crystal & measured & functional & c33 [GPa] & c44 [GPa] & c66 [GPa] \\
\hline
hexagonal close-packed Tm & C33 = 81.5 GPa (ultrasonic velocities at room temperature), C44 = 28.2 GPa (ultrasonic velocities at room temperature) & BLYP & 86.4 & 27.8 & 27.6 \\